Computed values

Experimentally, LiO (P63/mmc) has a volume of 8.47 Å³/atom (diffraction). We ran PET-OMat-S (machine-learned potential) on Föppl-structure lithium peroxide and found that its volume is 8 Å³/atom. When ordered Cd₀.₅Hg₀.₅Te (No. 160) is calculated with Stillinger-Weber (force field), the volume is 34 Å³/atom. We ran PET-OMat-S (machine-learned potential) on NiAs-type ScTe (P63/mmc) (+1% biaxial strain in the (0001) plane) and found that its volume is 26 Å³/atom. We ran MACE-MPA-0 (machine-learned potential) on PbMgZnN2 (P2/c) and found that its volume is 15 Å³/atom.